At the r²SCAN level, V3GeC (Cmcm, no. 63) shows a volume of 11.9 Å³ per atom. At the r²SCAN level, MgAu8 (P-31m, no. 162) shows a volume of 17.5 Å³ per atom. At the r²SCAN level, KCuSc2S4 (P2_1/m, no. 11) shows a volume of 20.7 Å³ per atom. According to r²SCAN, LiSi8BO18 (P1, no. 1) has a volume of 19.0 Å³ per atom. At the r2SCAN+rVV10 level, NaYMgCl6 (C2, no. 5) shows a volume of 26.3 Å³ per atom. As measured, SmRuSi (P4/nmm) has a volume of 19.50 Å³/atom (diffraction). At the r²SCAN level, SmRuSi (P4/nmm, no. 129) shows a volume of 20.0 Å³ per atom. According to HSE06, ZnBeTe2 (Pmc21) has a volume of 25.5 Å³ per atom. According to HSE06+D3, CuAlP2S6 (P-3, no. 147) has a volume of 18.9 Å³ per atom. At the r²SCAN level, Ir3Zn (Imm2) shows a volume of 14.0 Å³ per atom. According to r²SCAN, UNi2As2 (P4/nmm, no. 129) has a volume of 16.2 Å³ per atom. Experiment gives CdI2 (P3m1) a volume of 35.48 Å³/atom (diffraction). At the r2SCAN+rVV10 level, CdI2 (R-3m, no. 166) shows a volume of 35.9 Å³ per atom. According to r2SCAN+rVV10, NaIrS2 (R-3m, no. 166) has a volume of 17.5 Å³ per atom. According to PBE, BaPtSi3 (I4mm, no. 107) has a volume of 19.9 Å³ per atom. According to r²SCAN, ReOsIr2 (Pmma, no. 51) (NSP calculation) has a volume of 14.2 Å³ per atom. According to PBEsol, Ti2W4Al2C5 (P-6m2, no. 187) has a volume of 11.6 Å³ per atom. At the r²SCAN level, KTaN2 (P4/nmm) shows a volume of 16.9 Å³ per atom. According to PBE, Ba2AuGe (Imma, no. 74) has a volume of 33.9 Å³ per atom. At the r²SCAN level, TiNi12Si3 (Im-3m, no. 229) shows a volume of 10.6 Å³ per atom. At the r2SCAN+D4 level, TiNF (I4_1md, no. 109) shows a volume of 12.3 Å³ per atom. At the r2SCAN+rVV10 level, SrPdSb (Pnma, no. 62) shows a volume of 24.5 Å³ per atom. According to r²SCAN, BiIrWO6 (P312, no. 149) has a volume of 13.2 Å³ per atom. At the r2SCAN+D4 level, Zr2BBr2 (R-3m) shows a volume of 21.3 Å³ per atom. At the r²SCAN level, Mn3TlC (Pm-3m) shows a volume of 14.4 Å³ per atom. Experiment gives ScAlO3 (Pnma) a volume of 9.30 Å³/atom (293 K, diffraction). According to r²SCAN, ScAlO3 (R-3, no. 148) has a volume of 10.0 Å³ per atom.